r2SCAN run on Mg3ZnSe4 (R-3m), at 2.5 GPa finished: lattice constant a = 3.798 Å, lattice constant c = 37.19 Å, density = 4.870 g/cm³, mean distance to the nearest neighbour = 2.676 Å, shortest distance from Se to its first shell of neighbours = 2.650 Å, longest distance from Se to its first shell of neighbours = 2.705 Å
PBEsol run on TaV5Sn6 (Immm) finished: formation energy = -0.1 eV per atom
r2SCAN run on Ag2CdGeS4 (No. 82), +1.5% equibiaxial strain in (001) (remark: without LO-TO splitting) finished: highest zone-center phonon frequency = 366 cm⁻¹
rVV10 run on LiO8 (No. 2) finished: density of states within about 0.2 eV of the Fermi level = 0.327 states/eV per atom, shear modulus (Hill average) = 12.13 GPa, Young's modulus (Hill average) = 32.78 GPa, Poisson's ratio (Hill average) = 0.351
HSE06+D3(BJ) run on NbOCl2Br (No. 12) finished: calculated band gap = 3.2 eV
PET-OMAD-S (machine-learned potential) run on LaZrSi3 (No. 194) finished: formation energy = -0.7 eV per atom
PET-OMat-S+D3(BJ) (machine-learned potential) run on P (No. 166), at a pressure of 6 GPa finished: lowest optical phonon at the zone centre (negative if imaginary) = 100.0 cm⁻¹
MS0 run on Nb3IrPt2 (No. 123) finished: volume = 16 Å³ per atom
AM05 run on LuY3Ag2 (No. 123) finished: density of states within about 0.2 eV of the Fermi level = 0.952 states/eV per atom
r2SCAN run on FeMn4 (No. 87) (remark: not the ground state; doubtful) finished: volume = 10 Å³ per atom
rev-vdW-DF2 run on FePd2Cu (No. 123), under uniaxial strain of -0.75% in the [001] direction finished: calculated band gap = 0.0 eV
r2SCAN run on Li2Ge4Sb5As (Cm) finished: mean distance from the Li site to its 4 nearest neighbours = 2.651 Å
PBEsol run on EuMg6In2 (P4/mmm) finished: bulk modulus = 39 GPa
PET-OMat-S (machine-learned potential) run on Hg4MnSe2Te3 (No. 44) (remark: not the ground state) finished: formation energy = -0.2 eV per atom
HSE06 run on Hf2CoN (No. 63), under uniaxial strain of -0.8% in the [010] direction finished: volume = 14 Å³ per atom
MACE-MPA-0 (machine-learned potential) run on YSc5AlN7 (R3m) finished: elastic constant C44 = 136.5 GPa, Poisson's ratio (Hill average) = 0.205, longitudinal speed of sound in a polycrystal = 9.147 km/s, transverse speed of sound in a polycrystal = 5.571 km/s, elastic Debye temperature = 810.8 K
PBEsol run on Cd6ZnTe7 (No. 160) (remark: without LO-TO splitting) finished: highest zone-center phonon frequency = 183 cm⁻¹
HSE06 run on PbZrO3 (No. 148), fixed CaZrO3 cell finished: calculated smallest direct gap = 3.887 eV
MN15-L run on InAl2Ga3N6 (No. 1) finished: mean electron effective mass = 0.21 electron masses
LDA run on Ti4NiCu (P4/mmm) finished: formation energy = -0.2 eV per atom
vdW-DF-C09 run on BiSBr (No. 11) finished: lowest optical phonon at the zone centre (negative if imaginary) = 39.40 cm⁻¹
PBEsol run on CsKLi2ZrTe4 (No. 3), fixed CsKLi2ZrSe4 cell finished: calculated band gap = 1.1 eV
PBEsol run on zinc-blende Si0.5Ge0.5 (No. 216), +3.6% equibiaxial strain in (111) (remark: without LO-TO splitting) finished: highest zone-center phonon frequency = 391 cm⁻¹ [experiment: Si0.5Ge0.5 (diamond-type random alloy, Fd-3m): highest zone-centre phonon = 490 cm⁻¹ (film, 300 K, Raman scattering)]
HSE06 run on Ga6N2Sb3As (No. 1) (remark: doubtful: it includes the strain energy of another functional's geometry) finished: formation energy = -0.1 eV per atom